First-principles data

| crystal | symmetry | system | method | remark | result | measured |
|---|---|---|---|---|---|---|
| Sr$_{7}$Bi$_{3}$O$_{2}$ | I4/mmm, #139 | - | MACE-MPA-0 (machine-learned potential) | - | shear modulus (VRH average) 18.25 GPa; Hill-averaged Young's modulus 46.78 GPa; elastic tensor component C$_{11}$ 62.73 GPa; elastic tensor component C$_{12}$ 24.40 GPa; elastic tensor component C$_{13}$ 25.80 GPa; elastic tensor component C$_{33}$ 47.02 GPa | - |
| dibismuth tetroxide | C2/c, #15 | +2% biaxial strain in the (001) plane | evGW0@r2SCAN | - | computed band gap E$_{g}$ 2.34 eV | unstrained BiO2 (C2/c): optical gap 2.0 eV (at an unstated temperature) |
| RbMgCuTe2 | I-4m2 | +1% uniaxial strain along [110] | GGA-PBEsol | - | strain energy E$_{s}$ 0.218 meV atom⁻¹; axial stress under uniaxial loading (tensile positive) 0.253 GPa | - |
| FeAlSn | I4mm, #107 | +1.5% biaxial strain in the (001) plane | LAK | doubtful | average of the two in-plane principal stresses (tension taken as positive) 0.695 GPa | - |
| Hg$_{3}$TeSe$_{2}$ | Cmc2$_{1}$, #36 | - | GGA-PBEsol | - | average volume per atom 30.8 Å^3/atom | - |
| Ag2Sn2SiGeSe8 | C2 | -3% biaxial strain in the (010) plane | CHGNet 0.3.0 (machine-learned potential) | doubtful: it relaxed to a cell whose proportions differ from the given one's by over 8% | average volume per atom 27.7 Å^3/atom | - |
| Mg3Y2Lu2Co2 | C2/m | C2/m order with 75% unlike pairs | HSE06 hybrid DFT | - | near-Fermi-level density of states (DOS, window half-width ≈ 0.4 eV) 0.578 states/eV per atom | - |
| AgCu | R-3m | +1.5% uniaxial strain along [0001] | HSE06 hybrid DFT | - | near-Fermi-level density of states (DOS, window half-width ≈ 0.2 eV) 0.229 states/eV per atom; mean carrier speed at the Fermi energy 15.45 10⁵ m/s | - |
| rhombohedral elemental sulfur | R$\bar{3}$, #148 | +2.25% biaxial strain in the (0001) plane | r2SCAN+D3(BJ) | - | computed band gap E$_{g}$ 2.11 eV | unstrained S (Fddd): band gap 2.5 eV |
| Ni$_{7}$Mg | Fm$\bar{3}$m, #225 | +0.5% biaxial strain in the (001) plane | GGA-PBEsol | doubtful | net magnetization 0.37 μ_B/atom | - |
| C40 TiSi2 | P6222 | +2% biaxial strain in the (10-10) plane | HSE06 hybrid DFT | - | near-Fermi-level density of states (DOS, window half-width ≈ 0.2 eV) 0.316 states/eV per atom; strain energy E$_{s}$ 13.78 meV atom⁻¹; average of the two in-plane principal stresses (tension taken as positive) 7.749 GPa | - |
| ScCu$_{2}$Zn | P4/mmm, #123 | - | BEEF-vdW | - | average volume per atom 15.5 Å^3/atom | - |